Simulation summary

rock-salt RbF [Fm-3m] by DFT (PBE) => calculated widest band gap in the vicinity of the Fermi level 5.770 eV, calculated E_gap (HOMO-LUMO) 5.770 eV [lab value: band gap 10.3 eV]
P2-NaCoO2 [P6_3/mmc], Pb at the Na position (Pb_Na), with 12.5% lead by DFT (PBE) => calculated widest band gap in the vicinity of the Fermi level 0.622 eV, calculated E_gap (HOMO-LUMO) 0.000 eV
α-quartz SiO2 [P3_221] by HSE06@PBE => calculated widest band gap in the vicinity of the Fermi level 7.946 eV, calculated E_gap (HOMO-LUMO) 7.946 eV [lab value: band gap 9.0 eV (quartz, approximate)]
ordered Mg0.4Zn0.6S [R3m], Sb at the Mg position (Sb_Mg) (site 2 of 2), 1 in every 8 substituted by PBE0 => calculated widest band gap in the vicinity of the Fermi level 1.667 eV, calculated E_gap (HOMO-LUMO) 0.000 eV, net spin magnetic moment per cell 1 μB, highest spin moment of any atom 0.229 μB